Pb4SSe2Te (R3m), at 6 GPa by LDA -> cell volume per atom 25.3 A^3/atom
Na2Bi2O2SSe (P4mm), +0.75% [001] uniaxial strain by BLYP -> cell volume per atom 20.8 A^3/atom
scheelite-type YVO4 by SG4 -> cell volume per atom 11.6 A^3/atom; vs experimental value: YVO4 (I41/amd): volume = 13.28 Å³/atom (diffraction)
Ge3Si2C (I-4m2), (001) plane strained biaxially by -0.5% by PET-MAD-S 1.6 (machine-learned potential) -> cell volume per atom 17.9 A^3/atom